Calculated properties

Formula & Space group & System & Method & Remark & Result & observed \\
\hline
C$_{2}$H$_{6}$Hg$_{2}$O$_{6}$Te$_{2}$ & C2/c & at 6 GPa & rVV10 & - & hole conductivity effective mass (directional harmonic mean) 1.049 m_0 & - \\
C$_{14}$H$_{26}$NiO$_{6}$ & P-1 & - & rVV10 & - & formation enthalpy -0.42 eV atom⁻¹ & - \\
ordered In$_{0.5}$Ga$_{0.5}$Cl$_{3}$ & C2 & - & r²SCAN & - & electron band mass 0.61 m_0 & - \\
Mn$_{2}$NiPdPt$_{2}$Ru$_{2}$ & C2/m & in the unit cell of Fe$_{2}$Pt$_{2}$PdMn$_{2}$Ni & N12 & doubtful & net spin moment 0.68 μ_B/atom & - \\
Mn4Fe3Al & Immm & - & GGA-PBEsol & doubtful & formation enthalpy -0.06 eV atom⁻¹ & - \\
NbO$_{3}$Sr & P6$_{3}$mc & at 15 GPa & vdW-DF2 & - & volume 13.4 A^3/atom & NbO3Sr (Pnma) at ambient pressure: volume = 13.07 Å³/atom (diffraction) \\
Ca$_{2}$In$_{3}$O$_{8}$Sc & Cm & - & GGA-PBEsol & doubtful & hole conductivity effective mass (directional harmonic mean) 2.420 m_0 & - \\
AuIrS$_{4}$ & P2/m & - & HSE & - & calculated band gap E$_{g}$ 1.15 eV & - \\
Ag$_{2}$Pt$_{6}$Zn & Fmmm & +3.6% (001) biaxial strain & r²SCAN & - & volume 15.7 A^3/atom & - \\
C$_{6}$HfSi$_{4}$Ti & Cm & - & r²SCAN & - & average of the 4 shortest interatomic distances from the Ti site 2.055 angstrom & - \\
Rb2InH5 & P4/mmm & - & GGA-PBEsol & - & formation enthalpy -0.09 eV atom⁻¹ & - \\
SiGe3 & R3m & - & GGA-PBEsol & - & volume 22.0 A^3/atom & - \\
Ni$_{5}$PtTaTi & Pmm2 & - & GGA-PBEsol & - & electronic DOS in a window of about ±0.2 eV centered on the Fermi energy 1.319 states/eV per atom; shear modulus (VRH average) 78.16 GPa; Young's modulus (Voigt–Reuss–Hill average) 211.0 GPa; polycrystalline Poisson's ratio ν (Hill average) 0.350; v$_{L}$ (polycrystal) 5.284 km s⁻¹; transverse sound velocity v$_{t}$ of the polycrystalline aggregate 2.538 km s⁻¹ & - \\
Se$_{3}$Sr$_{4}$ & R-3m & - & GGA-PBEsol & - & wavenumber of the lowest-lying optical phonon at the Brillouin zone centre (negative if imaginary) 43.94 cm⁻¹ & - \\
BaF$_{6}$Ni & R-3m & +1.5% (0001) biaxial strain & GGA-PBEsol & - & volume 13.7 A^3/atom & - \\
BiCl$_{6}$V & R-3 & +2% [0001] uniaxial strain, lateral dimensions fixed & r²SCAN & - & net spin moment 0.25 μ_B/atom & - \\
BiO2 & C2/c & +3% biaxial strain in the (001) plane, other dimensions held & GW (G₀W₀@r²SCAN) & - & calculated direct gap E$_{g}$,dir 2.080 eV & unstrained BiO2 (C2/c): optical gap = 2.0 eV (at an unstated temperature) \\
rhombohedral NaScAg2Cl6 & R3, No. 146 & - & GGA-PBEsol & - & volume 23.1 A^3/atom & - \\
Co$_{8}$Pt & I4/mmm & - & GGA-PBEsol & - & calculated band gap E$_{g}$ 0.00 eV & - \\
AsCu$_{3}$S$_{3}$Se & Amm2 & - & r²SCAN & - & electronic DOS in a window of about ±0.4 eV centered on the Fermi energy 0.226 states/eV per atom; relative energy E$_{rel}$ (reference: Cm ordering) 1.515 meV per atom & - \\
C$_{3}$Y$_{2}$ & I-43d & at 16 GPa & revTPSS & - & calculated band gap E$_{g}$ 0.00 eV & C3Y2 (Pu2C3 type, I-43d) at ambient pressure: band gap = 0 eV (a metal, no gap) \\
Pu2Rh2In & P4/mbm & - & GGA-PBEsol & - & net spin moment 1.96 μ_B/atom & - \\
GaMn$_{4}$Nb$_{4}$Ni$_{4}$Tl$_{3}$ & P-43m & - & GGA-PBEsol & not the ground state & net spin moment 0.39 μ_B/atom & - \\
Ta3WAl12 & Immm & +3% biaxial strain in the (001) plane, other dimensions held & GGA-PBEsol & - & electronic DOS in a window of about ±0.4 eV centered on the Fermi energy 0.317 states/eV per atom; strain energy per atom 29.52 meV per atom; average in-plane stress (σ$_{xx}$ + σ$_{yy}$)/2 (tensile > 0) 9.522 GPa & - \\